Formula  Space group  Theory  Calculated least direct gap [eV]  Calculated band gap with spin-orbit coupling [eV]  experiment
NiAs-type MgTe  P6<sub>3</sub>/mmc  DFT-HSE06  2.82  1.25  MgTe (F-43m): band gap 3.67 eV (2 K); MgTe (phase not stated): band gap 3.49 eV